As3 Ni4 Rb1 (space group P4/mmm, #123) was studied in DFT-PBEsol, where its volume equals 18 Å³/atom.

B1 O3 Pr1 (space group Pnma, #62) was studied in DFT (r2SCAN), where its volume equals 12 Å³/atom.

Within DFT (r2SCAN), Cu2 Ga1 In1 S4 (space group I-4, #82) is found to have a volume of 20 Å³/atom.

Ga1 Lu1 O3 (space group P63cm, #185) was studied in r²SCANh, where its volume equals 12 Å³/atom.

Within DFT (r2SCAN), In1 Pt2 Y1 (space group P63/mmc, #194) is found to have a volume of 20 Å³/atom.

Al1 Au1 In1 (space group F-43m, #216) was studied in DFT (r2SCAN), where its volume equals 21 Å³/atom.

Within DFT (r2SCAN), V3 W5 (space group R-3m, #166) is found to have a volume of 15 Å³/atom.

When Se2 Sn1 (P-3m1) is measured, the volume is 25.64 Å³/atom (diffraction). Within r²SCAN+rVV10, Se2 Sn1 (space group R-3m, #166) is found to have a volume of 27 Å³/atom.

Fe1 O6 V2 (space group P-1, #2) was studied in r²SCAN+U, where its volume equals 11 Å³/atom.

In the lab, Ni1 O10 Te2 V2 (P-1) shows a volume of 11.92 Å³/atom (293 K, diffraction). Ni1 O10 Te2 V2 (space group P-1, #2) was studied in DFT (r2SCAN), where its volume equals 12 Å³/atom.

B2 C1 Th1 (space group P6/mmm, #191) (no spin) was studied in DFT (r2SCAN), where its volume equals 13 Å³/atom.

Within DFT (r2SCAN), Ag1 In1 S5 Zn3 (space group P1, #1) is found to have a volume of 21 Å³/atom.

Within DFT (r2SCAN), Ta2Cr2C3 (space group C2/m) is found to have a volume of 11 Å³/atom.

Ca2 Cu1 Pd2 (space group Immm, #71) was studied in DFT (r2SCAN), where its volume equals 21 Å³/atom.

In the lab, Bi4S3 (R-3m) shows a volume of 27.83 Å³/atom (diffraction). ikunolite (Bi4S3) (space group R-3m) was studied in optB86b-vdW, where its volume equals 28 Å³/atom.

Within DFT (r2SCAN), O6 Ti1 Zr2 (space group Pbcn, #60) is found to have a volume of 11 Å³/atom.